DFT results

Q: What does HSE06 give for Hf₂TiCN₂ (I4/mmm, tetragonal) (using the Hf₂ZrCN₂ cell parameters)?
A: The calculated band-gap energy is 0.0 eV.

Task: estimate the PBEsol result for BaPdZn₂ (R-3m, rhombohedral).
Answer: elastic tensor component C13 25.40 GPa, elastic tensor component C33 74.16 GPa, elastic tensor component C44 10.28 GPa, direction-averaged Drude plasma frequency 4.766 eV, bare in-plane plasma frequency ω_p,ab 5.479 eV and bare c-axis plasma frequency ω_p,c 2.846 eV

Q: What does LDA give for PtPbBiO₆ (P312, trigonal) (+2.4% equibiaxial strain in (0001))?
A: The near-Fermi-level density of states (DOS, window half-width ≈ 0.2 eV) is 0.368 states/eV per atom.

Q: What does PBEsol give for K5NaO2S (Cm)?
A: The m_e* is 0.36 m0.

Q: What does MACE-MPA-0 (machine-learned potential) give for infinite-layer CaCuO₂ (remark: without LO-TO splitting)?
A: The highest phonon wavenumber at q = 0 (without LO–TO splitting) is 565 cm⁻¹.
Measurements on CaCuO2 (infinite-layer, P4/mmm) find a highest zone-centre phonon of 573 cm⁻¹ (film, 300 K, infrared reflectivity).

Task: estimate the SevenNet-0 (machine-learned potential) result for Pb2CoZnO2Se2 (P3m1) (remark: not the ground state).
Answer: elastic tensor component C44 15.14 GPa, Poisson's ratio (Voigt–Reuss–Hill average) 0.364, polycrystalline longitudinal elastic wave velocity v_l 3.007 km/s, polycrystalline transverse sound velocity 1.390 km/s and θ_D from elastic constants 168.7 K

Q: What does LDA+SOC give for GeSi₃C₄ (P-4m2, tetragonal) (ε = +3% along [001], all other strain components zero)?
A: The calculated band-gap energy is 1.2 eV.

Q: What does HSE06 give for LiZn₂AlSe₄ (I-4, tetragonal)?
A: The calculated minimum direct band gap is 3.061 eV and the hole conductivity effective mass (directional harmonic mean) is 0.428 m0.

Task: estimate the PBEsol result for Sc₂Ti₂BiSb (I4mm, tetragonal).
Answer: near-Fermi-level density of states (DOS, window half-width ≈ 0.2 eV) 1.117 states/eV per atom

Q: What does r2SCAN+rVV10 give for MoSnS4 (I-4) (remark: doubtful: the gap is so narrow that the bands may be inverted)?
A: The m_e* is 0.32 m0.

Q: What does HSE06 give for Sb₂Ga₂S₅Se (C2, monoclinic)?
A: The avg. NN distance at the Sb site (6 neighbors) is 2.959 angstrom.

Task: estimate the HSE06 result for chromium disilicide (Fddd, orthorhombic) (+3% biaxial (001) strain at constant perpendicular cell length) (remark: without LO-TO splitting).
Answer: highest phonon wavenumber at q = 0 (without LO–TO splitting) 492 cm⁻¹
When CrSi2 (P6222) is measured, the highest zone-centre phonon is 456 cm⁻¹ (the highest Raman-active mode, at 295 K, by Raman spectroscopy, on a single crystal).

Task: estimate the HSE06 result for Au₂HPS₄ (P1, triclinic).
Answer: calculated minimum direct band gap 2.752 eV

Task: estimate the r2SCAN+SOC result for PtZn₂Ge (P6₃/mmc, hexagonal).
Answer: near-Fermi-level density of states (DOS, window half-width ≈ 0.2 eV) 0.166 states/eV per atom

Q: What does TASK give for Cd₄ZnTe₅ (I-4m2, tetragonal)?
A: The hole conductivity effective mass (directional harmonic mean) is 0.269 m0.

Q: What does HSE06 give for Mg₂PbSnSe₄ (Pmm2, orthorhombic)?
A: The ΔH_f is -0.9 eV atom⁻¹.